| Crystal | Space group | Method | Mean atomic volume [Å3/atom] | experimental value |
|---|---|---|---|---|
| cation-ordered wurtzite Zn$_{3}$WN$_{4}$ | - | HSEsol | 12 | - |
| Mg2Si | Pnma | r²SCAN | 19 | Mg2Si (Fm-3m): volume = 21.34 Å³/atom (diffraction) |
| Bi$_{7}$V$_{24}$AsO$_{72}$ | C2 | r²SCAN | 15 | - |
| Cu2ZnSiSe2S2 | Pc | r²SCAN | 19 | - |
| Cu3O2(BO3) | P21/c | r²SCAN | 10 | - |
| Eu$_{11}$Zn$_{6}$Sb$_{12}$ | C2/m | r2SCAN+rVV10 | 28 | - |
| B20 RuGe | P213 | HSE | 14 | - |
| Tc3Ni9Ga3Al | P4/mmm | r²SCAN | 12 | - |
| SrBi$_{6}$V$_{4}$O$_{20}$ | P-1 | r2SCAN+U | 15 | - |
| CaNi$_{2}$Zn$_{3}$ | P6/mmm | r2SCAN+rVV10 | 15 | - |
| AgCuCdSiS$_{4}$ | Pc | r2SCAN+rVV10 | 20 | - |
| Rb$_{24}$Pb$_{7}$SnF$_{48}$ | P-1 | r²SCAN | 21 | - |